* MnSrCs2I2Br4 (I4/mmm): r2SCAN volume 39.5 Å³ per atom
* Hf4Nb4InSn (Cmmm): optB86b-vdW volume 20.0 Å³ per atom
* Mo2S2SeTe (Cm), (100) in-plane biaxial strain of -1%: rVV10 volume 20.7 Å³ per atom
* InWO4 (C2/m): PBEsol volume 11.9 Å³ per atom
* beta-Sn3N4 (P63/m): r2SCAN volume 16.7 Å³ per atom
* Al4In2P3Sb3 (P3m1): MACE-MPA-0 (machine-learned potential) volume 26.6 Å³ per atom
* ZrMgLi2Se4 (P2/m): HSE06 volume 20.4 Å³ per atom
* InGaAl2SbAs3 (Cm): HSE06 volume 25.8 Å³ per atom
* AlAgPtPd (I4/mmm): PBEsol volume 14.8 Å³ per atom
* AlNi2Er2 (Immm): PBEsol volume 17.9 Å³ per atom
* TaAl2C3 (P-3m1), (10-10) in-plane biaxial strain of -1%: r2SCAN volume 10.1 Å³ per atom
* Au3Mg5 (Cmmm): HISS volume 18.5 Å³ per atom
* Al4HgAs4Se (R3m): HSE06 volume 24.0 Å³ per atom
* CsH2I (Pmmn): HSE06+D3 volume 31.9 Å³ per atom
* V2MoS6 (R-3): r2SCAN+rVV10 volume 17.4 Å³ per atom
* L10-ordered MnIr, [001] axis strained uniaxially by +2.25%: r2SCAN volume 13.8 Å³ per atom; vs experiment: unstrained MnIr (P4/mmm): volume 13.53 Å³/atom (diffraction)
* Ni7Al (I4/mmm), -1.5% biaxial strain in the (100) plane: PBEsol volume 10.5 Å³ per atom
* SnSi3 (R3m), -0.8% biaxial strain in the (0001) plane: SevenNet-l3i5 (machine-learned potential) volume 23.7 Å³ per atom
* Na2KCsTe2 (P4mm): PBEsol volume 36.9 Å³ per atom
* Ag3IrSc4 (P4/mmm): PET-OMat-S (machine-learned potential) volume 19.4 Å³ per atom
* Hg3Mg5S8 (P3m1): PBEsol volume 23.6 Å³ per atom
* Al5Rh3Pt2 (P4/mmm): r2SCAN volume 13.7 Å³ per atom
* In3NaP2Se2 (P-4m2): OFR2 volume 27.7 Å³ per atom
* RhZnF6 (R-3), (0001) in-plane biaxial strain of +1.6%: HISS volume 13.2 Å³ per atom
* RuTiHf2N4 (P2/m): r2SCAN+SOC volume 10.7 Å³ per atom
* SnAu3 (P63/mmc): PET-OMat-S (machine-learned potential) volume 20.1 Å³ per atom
* MgCdZnO3 (P63mc): PET-OMAD-S (machine-learned potential) volume 13.2 Å³ per atom
* HfMoV4 (F-43m): PBEsol volume 14.7 Å³ per atom
* InNaK2I4 (P2/m), [010] axis strained uniaxially by +1.5%: LDA volume 37.8 Å³ per atom
* Cd2Mg2SSe3 (P3m1): PBEsol volume 26.2 Å³ per atom
* NbAlO4 (Pnc2), [100] axis strained uniaxially by +1.6%: vdW-DF-cx volume 10.2 Å³ per atom
* Ga2SeS (P3m1), [1-100] axis strained uniaxially by +1%: r2SCAN+D3(BJ) volume 23.1 Å³ per atom